{"compound": "PdTl2I2Br2", "space_group": "Pmm2", "method": "r2SCAN+rVV10", "energy above hull [meV/atom]": 57, "cohesive energy [eV/atom]": 2.75, "density [g/cm³]": 6.06, "formation energy with spin-orbit coupling [eV/atom]": -0.551}
{"compound": "CmPSe4", "space_group": "P-1", "method": "r2SCAN+rVV10", "largest spin moment within a sphere [μB]": 6.76}
{"compound": "IrSrGe", "space_group": "P63/mmc", "method": "r2SCAN", "states at Fermi level with spin-orbit coupling [per eV per atom]": 0.69}
{"compound": "corkite (PbFe3PO14SH6)", "method": "r2SCAN+U", "electrons per atom (filled shells, Pb 6s)": 1.9, "band centre from the valence band top (filled shells, Pb 6s) [eV]": -5.12, "electrons per atom (filled shells, Pb 6p)": 0.8, "band centre from the valence band top (filled shells, Pb 6p) [eV]": -3.52, "electrons per atom (filled shells, Fe 3d)": 5.6, "band centre from the valence band top (filled shells, Fe 3d) [eV]": -5.72}
{"compound": "PaZn2I8", "space_group": "C2/m", "method": "r2SCAN+rVV10", "largest spin moment within a sphere [μB]": 1.02}
{"compound": "Zn15Ru2Ca2", "space_group": "R-3m", "method": "r2SCAN", "mean Bader charge (Ca) [e]": 1.38, "mean Bader charge (Ru) [e]": -0.51, "mean Bader charge (Zn) [e]": -0.12}
{"compound": "PbBi6O20P4", "space_group": "P-1", "method": "r2SCAN", "distance to the next valence band [eV]": 0.03}
{"compound": "ScFeOs", "space_group": "Imma", "method": "r2SCAN", "unscreened plasma energy of free electrons [eV]": 4.15, "least unscreened plasma energy over polarisations [eV]": 3.51, "lowest plasmon [eV]": 18.45, "plasmonic quality −ε1/ε2 at 633 nm": 0.11, "sunlight absorbed by an opaque piece [%]": 40, "daylight through a 10 nm film [%]": 19}
{"compound": "Al3Ta4Sc2C3", "space_group": "C2/c", "method": "r2SCAN", "field gradient Vzz (Sc) [×10²¹ V/m²]": 2.87, "field gradient's asymmetry (Sc)": 0.30, "quadrupole coupling size (Sc) [MHz]": 15.3, "highest NQR line (Sc) [MHz]": 3.25}
{"compound": "Bi2AlTi8", "space_group": "C2/m", "method": "r2SCAN", "states at Fermi level with spin-orbit coupling [per eV per atom]": 0.52}
{"compound": "RuRh5Pd2", "space_group": "I4/mmm", "method": "r2SCAN", "volume [Å³/atom]": 14.0}
{"compound": "C4H2Cl2N4O3", "space_group": "P21/c", "method": "r2SCAN+rVV10", "volume [Å³/atom]": 12.6, "experimental value": "volume 13.05 Å³/atom (100 K, diffraction)"}
{"compound": "Rb7GdFe6O2(PO4)8", "space_group": "P-1", "method": "r2SCAN+U", "electron density of states mass [m_e]": 17, "effective density of conduction states at 300 K [per cm³]": 1.8e+21, "distance to the next conduction band of its spin [eV]": 0.08, "distance to the conduction bottom of the other spin [eV]": 0.01, "hole density of states mass [m_e]": 9.8, "effective density of valence states at 300 K [per cm³]": 7.6e+20}
{"compound": "Al4Ru5Ge", "space_group": "P4/mmm", "method": "r2SCAN", "elastic constant (C11) [GPa]": 365, "elastic constant (C12) [GPa]": 153, "elastic constant (C13) [GPa]": 152, "elastic constant (C33) [GPa]": 366, "elastic constant (C44) [GPa]": 106, "elastic constant (C66) [GPa]": 123}
{"compound": "CuNaKBr3", "space_group": "P21/m", "method": "r2SCAN+rVV10", "electron mass (along b) [m_e]": 0.36, "electron mass (at 7° from [101]) [m_e]": 0.54, "electron mass (at 5° from [10−1]) [m_e]": 0.57}
{"compound": "TiScS", "space_group": "P4/nmm", "method": "r2SCAN", "net magnetic moment [μB/atom]": 0.00}